Simulation summary

When Gd2O3 (C2/m) is measured, the optical gap is 5.1 eV (roughly, at an unstated temperature, by electron energy-loss spectroscopy, on a thinned polycrystal). When monoclinic Gd2O3 (space group C2/m) is calculated with PBE, the calculated band gap is 3.0 eV.

We ran r²SCAN+rVV10 on tetragonal Sr2CuAlO4 (space group P4/mmm) and found that its energy above competing phases is 32 meV/atom.

When Cs2ReCl4F2 (space group C2/m) is calculated with r²SCAN+rVV10, the largest atomic moment is 1.38 μB, the magnetisation is 0.00 T and the lead of parallel spins over the best other order is -6 meV per magnetic atom.

We ran r²SCAN+rVV10 on tetragonal Ag2BaS2 (space group I4/mmm) and found that its magnetic moment is 0.0 μB/atom.

When trigonal CaSc2I6 (space group P312) is calculated with r²SCAN+rVV10, the formation energy is -1.4 eV/atom.

We ran r2SCAN on monoclinic LiYS2 (space group Cm) and found that its formation energy is -2.1 eV/atom.

When rhombohedral V7O6F2 (space group R-3m) is calculated with r²SCAN+U+rVV10, the density is 5.26 g/cm³ and the energy above competing phases is 27 meV/atom.

When monoclinic Si2H6ClF (space group Cm) is calculated with r²SCAN+D4, the magnetic moment is 0.0 μB/atom.

We ran vdW-DF3-opt2 on monoclinic Mg(OH)Cl (space group P21/m) and found that its magnetic moment is 0.0 μB/atom.

We ran r2SCAN on rhombohedral V3Cr2B12 (space group R-3m) and found that its volume is 8 Å³/atom.

We ran PBE on La2O(CN2)2 (space group C2/c) and found that its density is 4.89 g/cm³, its energy above competing phases is 23 meV/atom and its cohesive energy is 6.65 eV/atom.

As measured, HgS (cinnabar, P3121) has a formation enthalpy of -13.9 kcal/mol (red form). We ran PBE on cubic HgS (space group Pa-3) and found that its formation energy is -0.1 eV/atom.

Experiment gives Sb2Se3 (orthorhombic, Pnma) a formation enthalpy of -127 kJ/mol, or -0.263 eV/atom. When cubic Sb2Se3 (space group I-43d) is calculated with r2SCAN, the formation energy is -0.2 eV/atom.

As measured, UCo (I213) has a volume of 16.05 Å³/atom (diffraction). When UCo (space group I213) is calculated with r2SCAN, the volume is 15 Å³/atom.

We ran HSE06 on orthorhombic RbBeP (space group Pmn21) and found that its calculated band gap is 1.8 eV.

We ran PBEsol on Na2ZnCo2O5 (space group C2/m) (compare: mixture) and found that its volume in PBEsol is 9.37 Å³ per atom and its formation energy in PBEsol is -1.350 eV per atom.

Measurements on Cs2ThCl6 (P-3m1) find a volume of 33.68 Å³/atom (diffraction). When cubic Cs2ThCl6 (space group Fm-3m) is calculated with HSEsol, the volume is 34 Å³/atom.

When monoclinic FeTi2VO7 (space group P21/c) is calculated with PBEsol+DMFT at 600 K, the magnetic ions' share of the states at the poorer edge of that gap is 68 %.

In the lab, YbAl2 (Fd-3m) shows a band gap of 0 eV (a metal, no gap). We ran r2SCAN on YbAl2 (space group Fd-3m) and found that its calculated band gap is 0.0 eV.

We ran r²SCAN+rVV10 on rhombohedral NaOsF6 (space group R-3) and found that its magnetic moment is 0.0 μB/atom.

When hexagonal InAl3P4 (space group P63mc) is calculated with HSE06, the calculated band gap is 2.3 eV.

When KCuIO5 (space group C2/c) is calculated with r2SCAN, the density is 4.31 g/cm³, the energy above competing phases is 66 meV/atom and the cohesive energy is 3.28 eV/atom.

We ran r²SCAN+U on Cr2B3O8 (space group I212121) (remark: the magnetic order is undecided) and found that its magnetic moment is 0.0 μB/atom.

When tetragonal W2MoO6 (space group P42/mnm) (transition: Curie) is calculated with PBE+U linear response, Monte Carlo, the Curie temperature by linear response is 327 K.

When tetragonal LiMnP (space group P4/nmm) is calculated with r²SCAN+rVV10, the formation energy is -0.6 eV/atom.

When hexagonal BaSr2Ag3P3 (space group P63/mcm) is calculated with r2SCAN, the density is 5.53 g/cm³, the energy above competing phases is 9 meV/atom and the cohesive energy is 3.59 eV/atom.

We ran r²SCAN+rVV10 on orthorhombic La4BiO4I (space group Pmmn) and found that its calculated band gap is 0.4 eV.

We ran r2SCAN on monoclinic Ni3V2S6 (space group C2/m) and found that its volume is 16 Å³/atom.

We ran optB86b-vdW on Lu4BiO4I (space group P2/m) and found that its magnetic moment is 0.0 μB/atom.

When hexagonal BaAg5 (space group P6/mmm) is calculated with r²SCAN+rVV10, the density is 8.46 g/cm³, the energy above competing phases is -10 meV/atom, the cohesive energy is 3.16 eV/atom and the states at Fermi level is 0.57 per eV per atom.

We ran r²SCAN+rVV10 on monoclinic LiGa2BrCl6 (space group Cc) and found that its volume is 26 Å³/atom.

We ran PBE on Tl3SbS4 (space group P-1) and found that its calculated least direct gap is 1.69 eV.